crystal; space group; case; theory; remark; result; observed
HfPtSi; Pnma; neutral Pt_{Si}, 24-atom supercell, referenced to the pure elements; LAK; doubtful: it includes the strain energy of another functional's geometry; formation energy E_f 1.1 eV; -
NbRu2Al; Fm-3m; (110) surface, 4.3 Å film; PBEsol; -; WF 4.7 eV; -
LaB6 (lanthanum hexaboride); Pm-3m; neutral Vac_{B}, 28-atom host supercell; r2SCAN+rVV10; -; N(E) within ~0.4 eV of EF 0.162 states/eV per atom; -
RuNi2Si6; Immm; -; PBE; -; "a 3.849 angstrom; b-axis lattice constant 5.574 angstrom; unit-cell edge length c 11.69 angstrom; crystal density 5.123 g/cm3; average nearest-neighbor distance 2.367 angstrom; min. internuclear distance 2.355 angstrom"; -
GaBi; P4/nmm; -; MACE-MPA-0 (machine-learned potential); -; ΔHf 0.0 eV per atom; -
SnGeS4; P2/m; free-standing 2D crystal, 1L; PBE+D3(BJ); -; VBM depth below vacuum 6.5 eV; -
PbCdSSe(11-20); R3m; 8.0-Å-thick slab; r2SCAN; -; EA 3.3 eV; -
NiTeSe; P3m1; -; LDA; -; atomic volume 19 Å3/atom; -
ScGaO3(11-20); R3c; 7.7-Å-thick slab; LDA; -; EA 4.1 eV; -
WMoTe4; Pmma; free-standing 2D crystal, 2 monolayers; HSE06@PBE; -; theoretical Eg (direct) 1.506 eV; -
thortveitite (scandium disilicate); -; (110) surface plane, 15.2-Å-thick slab; WC; doubtful: it includes the strain energy of another functional's geometry; surface energy σ 1.1 J/m^2; -
TaSe2 (tantalum diselenide); P6_3/mmc; free-standing 2D crystal, 1L; LDA; -; WF 5.6 eV; TaSe2 (P63/mmc): work function 5.5 eV (film, 4 layers, in-situ ultraviolet photoemission)
PtFe; R-3m; -; SevenNet-0 (machine-learned potential); -; atomic volume 14 Å3/atom; PtFe (P4/mmm): volume 13.70 Å³/atom (diffraction)
La3LuO6(010); Cm; 5.8-Å-thick slab; LDA; doubtful: the cell's symmetry or starting geometry may have kept it from a lower structure; EA 1.6 eV; -
wurtzite gallium nitride; P6_3mc; O_{N}, doped at 1 in 18, biaxially strained by -0.75% in the (0001) plane; PBEsol; -; substitutional energy -0.6 eV; -
MoN (molybdenum mononitride); P6_3/mmc; Bi_{Mo} (site 2 of 2), substituted fraction x = 1/16; LDA; -; N(E) within ~0.4 eV of EF 0.442 states/eV per atom; -
InGaSe2; P6_3mc; -; HSE06@PBE; -; theoretical Eg (direct) 1.064 eV; -
FeCo8Se3S5; I4mm; -; PBEsol; -; ΔHf -0.5 eV per atom; -
Ge3Si; R3m; (11-20) surface, 4.0 Å film, hydrogen-capped; r2SCAN; -; "slab thickness between the outermost non-H nuclei 1.964 angstrom; shortest distance between non-H atoms 2.378 angstrom"; -
MoCo2B4(001); Immm; 12.3-Å-thick slab; r2SCAN; -; N(E) within ~0.2 eV of EF 0.363 states/eV per atom; -
CdBiS2Br; C2/m; -; revPBE; -; atomic volume 27 Å3/atom; volume 24.94 Å³/atom (293 K, diffraction)
InGa2As3(010); Imm2; 18.3-Å-thick slab; PBE+D3; doubtful: it includes the strain energy of another functional's geometry; surface energy σ 0.7 J/m^2; -
Pb2SSe(11-20); R-3m; 8.5-Å-thick slab; PBEsol; -; VBM depth below vacuum 4.7 eV; -
GaAlNP(11-20); P3m1; 6.9-Å-thick slab; PET-OMAD-S+D3(BJ) (machine-learned potential); -; surface energy σ 0.8 J/m^2; -
LiC; Immm; -; PBEsol; doubtful; unit-cell edge length c 5.354 angstrom; a = 3.656, b = 4.834, c = 5.442 Å (single crystal, powder X-ray diffraction, on the paper's own axes)
InGa3As3Sb; Cm; -; MACE-MPA-0 (machine-learned potential); -; lowest ω_opt(Γ) (< 0 if imaginary) 47.36 cm-1; -
Fe2CoNi; I-4m2; -; PBE; -; net spin moment 1.9 μB per atom; -
PdTe2 (palladium ditelluride); P-3m1; (11-20) surface plane, 10.1-Å-thick slab; PET-OMAD-S (machine-learned potential); -; surface energy σ 0.7 J/m^2; -
ThCr2B6; Immm; -; r2SCAN+rVV10; -; ΔHf -0.6 eV per atom; -
TaMoSSe3; P3m1; neutral S_{Se} (site 1 of 3), 24-atom supercell, referenced to the pure elements; PBE; doubtful: it includes the strain energy of another functional's geometry; formation energy E_f -0.6 eV; -
InAs; -; (110) film, about 13 Å thick; r2SCAN+D3(BJ)-ATM; -; EA 4.3 eV; -
Si2CGe(11-20); P3m1; 5.2-Å-thick slab; SevenNet-0 (machine-learned potential); -; surface energy σ 0.9 J/m^2; -